crystal	symmetry	functional	result	measured
orthorhombic B2CoMn	Amm2, orthorhombic	r2SCAN	net magnetic moment 0.88 μB per atom	Co0.5Mn0.5B (alloy, Pnma): saturation moment per atom 0.4245 μB (VSM)
orthorhombic Ca2O5Ru	Pna21, orthorhombic	r2SCAN	net magnetic moment 0.00 μB per atom	-
monoclinic Ga2O5Pd	P2/m, monoclinic	r2SCAN	formation energy -1.46 eV per atom	-
tetragonal F6K4Mg2O6OsTa	I4/mmm, tetragonal	r2SCAN+U+rVV10	volume 12.4 Å³ per atom	-